At the r²SCAN level, YCoB$_{4}$ in Cmmm shows a B$_{0}$ of 192 GPa.

At the r²SCAN level, Ba2BiScO6 in Fm-3m shows a net magnetic moment μ of 0.0 Bohr magnetons per atom.

At the r2SCAN+U level, V$_{5}$F$_{12}$ in P2 (remark: the magnetic order is undecided) shows a largest local moment of 2.24 μB, a J$_{s}$ of 0.00 T and a ferromagnetic stabilization energy relative to the lowest competing magnetic order of -25.3 meV per magnetic atom.

According to r²SCAN, ThSbF in P4/nmm has a net magnetic moment μ of 0.0 Bohr magnetons per atom.

According to r²SCAN, CaWMoO7 in P1 has a B$_{0}$ of 68 GPa.

According to r²SCAN, PaNS in P4/nmm has a net magnetic moment μ of 0.0 Bohr magnetons per atom.

At the GGA-PBEsol level, NaCo3Se6 in P-31m, no. 162 shows a formation energy from the elements of -0.4 eV atom⁻¹.

According to r²SCAN, WMn$_{2}$FeCo$_{4}$ in P4/mmm has an atomic volume of 12 Å³ per atom.

At the GGA-PBE level, tI-Na$_{2}$ZnSn$_{5}$ shows a net magnetic moment μ of 0.0 Bohr magnetons per atom.

At the r2SCAN+rVV10 level, AgSb$_{2}$F$_{12}$ in P-1 shows a mass per unit volume of 4.69 g/cm³, a formation energy with respect to competing phases of -31 meV/atom and a cohesive energy of 3.56 eV atom⁻¹.

At the r2SCAN+U+rVV10 fit to orders level, FeF$_{2}$ in C2/m (transition: Curie) shows a Weiss temperature θ from a fit to spin-configuration energies of -81 K, a spin-wave bandwidth from exchange constants fitted to magnetic orderings of 16 meV and a spin stiffness D (fit to magnetic orderings) of 80 meV Å². In experiments on FeF2 (P42/mnm), the highest magnon energy is 9.79 meV (by inelastic neutron scattering). In experiments on FeF2 (rutile, P42/mnm), the Curie-Weiss temperature is -117 K (Curie-Weiss fit above about 100 K).

At the r2SCAN+rVV10 level, Sr$_{2}$AuBi in Fm-3m shows a net magnetic moment μ of 0.0 Bohr magnetons per atom.